First-principles data

r2SCAN+rVV10 predicts that wolframite-type manganese tungstate (ε_biax = +3% in the (100) plane) has a hole mass (harmonic mean over directions) of 1.056 m_e and a largest spin moment on one atom of 4.464 μB. In experiments on MnWO4 (P2/c), the ordered moment is 4.6 μB (for Mn, at a low temperature, by neutron powder diffraction, on a polycrystal).
PBE gives GeSi$_2$N$_4$ (P2$_1$/m) (+0.8% uniaxial strain along [001]) a hole mass (harmonic mean over directions) of 1.178 m_e, an energy relative to the unstrained cell of 0.607 meV/atom and a uniaxial stress, positive in tension of 2.269 GPa.
PBEsol predicts that YNbO$_4$ (I$\bar{4}$m2) has a hole mass (harmonic mean over directions) of 2.791 m_e.
PBE predicts that YGa$_3$Al$_4$N$_8$ (Pm) has a hole mass (harmonic mean over directions) of 2.598 m_e.